{"compound": "ZrGeO4", "space_group": "I41/a", "system": "+1.2% biaxial strain in the (110) plane", "method": "DFT (PBEsol)", "energy relative to the unstrained cell [meV/atom]": 3.019, "mean in-plane stress, positive in tension [GPa]": 3.975}
{"compound": "Ba2SbI", "space_group": "P4/mmm", "system": "+2.4% biaxial strain in the (001) plane", "method": "PET-OMAD-S (machine-learned potential)", "remark": "without LO-TO splitting", "top optical phonon [cm⁻¹]": 114}
{"compound": "silica", "space_group": "I41/amd", "method": "DFT (PBEsol)", "volume [Å³ per atom]": 8.8, "measured": "SiO2 (P3221): volume 12.54 Å³/atom (diffraction)"}
{"compound": "TiN2S6", "space_group": "Fdd2", "method": "DFT (PBE)", "remark": "doubtful: the gap is so narrow that the bands may be crossed or inverted", "calculated band gap [eV]": 0.09}
{"compound": "ordered TiW0.5Mo0.5Si2", "space_group": "Pmm2", "method": "DFT (PBE)", "remark": "doubtful: it includes the strain energy of another functional's geometry", "energy of formation [eV per atom]": -0.33}
{"compound": "Tl2Ti3VO9", "space_group": "C2/m", "method": "DFT (r2SCAN)", "calculated gap between filled and empty bands at the mesh's k-points, which can be wider than the band gap (0 if under 0.1 eV) [eV]": 0.90}
{"compound": "SiSn", "space_group": "I-4m2", "method": "PET-OMAD-S (machine-learned potential)", "volume [Å³ per atom]": 21.1}
{"compound": "LiInO", "space_group": "P4/mmm", "method": "PBE+D3", "density of states within about 0.4 eV of the Fermi level [states/eV per atom]": 0.168}
{"compound": "FePd", "space_group": "R-3m", "method": "SevenNet-l3i5 (machine-learned potential)", "remark": "not the ground state", "energy of formation [eV per atom]": 0.07}
{"compound": "ordered ZnGa0.5In1.5O4", "space_group": "R-3m", "system": "(0001)-plane biaxial strain: -1.2%", "method": "DFT (PBEsol)", "volume [Å³ per atom]": 11.9}
{"compound": "ramsdellite TiO2", "space_group": "Pnma", "method": "DFT (PBE)", "density [g/cm³]": 3.761, "mean distance to the nearest neighbour [Å]": 1.890, "lattice constant a [Å]": 9.525, "lattice constant b [Å]": 2.979, "lattice constant c [Å]": 4.971, "mean distance from the Ti site to its 6 nearest neighbours [Å]": 1.986, "measured": "density 3.87 g/cm³ (TiO2-R (ramsdellite)), a = 9.459, b = 2.958, c = 4.902 Å (diffraction, on the paper's own axes)"}
{"compound": "PtCoRuSi6", "space_group": "Imm2", "method": "DFT (PBE)", "lattice constant a [Å]": 3.877, "density [g/cm³]": 6.572, "mean distance to the nearest neighbour [Å]": 2.360}
{"compound": "Mg2CdZnO4", "space_group": "P4/mmm", "method": "WC", "energy of formation [eV per atom]": -1.90}
{"compound": "Mn2OSe", "space_group": "P-4m2", "system": "(001) biaxial strain, ε∥ = +2%, ε⊥ = 0", "method": "rVV10+U", "largest spin moment on one atom [μB]": 4.358}
{"compound": "ordered Si0.5Ge0.5S2", "space_group": "P21", "method": "HSE06@PBE", "calculated band gap [eV]": 2.88}
{"compound": "NaPt3Al", "space_group": "P6/mmm", "method": "DFT (PBE)", "lattice constant a [Å]": 5.512, "lattice constant c [Å]": 6.669, "density [g/cm³]": 12.02, "mean distance to the nearest neighbour [Å]": 2.626, "shortest distance from Pt to its first shell of neighbours [Å]": 2.497, "longest distance from Pt to its first shell of neighbours [Å]": 2.497}
{"compound": "PtSnS4", "system": "two-dimensional crystal, under an in-plane biaxial strain of +1%", "method": "TPSS", "ionization potential [eV]": 6.28}
{"compound": "TiZnH6", "space_group": "Imma", "method": "DFT (PBE)", "net moment [μB per atom]": 0.08}
{"compound": "SnSi5C6", "space_group": "P3m1", "system": "+2.25% biaxial strain in the (0001) plane", "method": "DFT (PBE)", "remark": "doubtful", "energy relative to the unstrained cell [meV/atom]": 16.99}
{"compound": "cupric oxide", "space_group": "P42/mmc", "system": "uniaxial [110] strain of +2%", "method": "DFT (r2SCAN)", "volume [Å³ per atom]": 10.7, "measured": "unstrained CuO (C2/c): volume 10.13 Å³/atom (diffraction)"}
{"compound": "KYS2", "space_group": "R-3m", "method": "WC", "calculated smallest direct gap [eV]": 3.101}
{"compound": "vanadyl molybdate", "space_group": "I4mm", "system": "lattice parameters set to HfMoO5 values", "method": "DFT (r2SCAN)", "mean distance to the nearest neighbour [Å]": 1.907, "mean distance from the V site to its 5 nearest neighbours [Å]": 1.921}
{"compound": "2H-tungsten diselenide", "space_group": "P63/mmc", "method": "r2SCAN+D3(BJ)", "lowest optical phonon at the zone centre (negative if imaginary) [cm⁻¹]": 22.49, "mean electronic relative permittivity": 11.82}
{"compound": "Heusler Pd2MnSb", "space_group": "Fm-3m", "method": "rSCAN", "density of states within about 0.2 eV of the Fermi level [states/eV per atom]": 0.339, "mean Fermi velocity [10⁵ m/s]": 6.668, "spin polarisation near the Fermi level [%]": -9.83, "largest spin moment on one atom [μB]": 4.207, "measured": "ordered moment 4.4 μB (for Mn, magnetic and neutron diffraction study)"}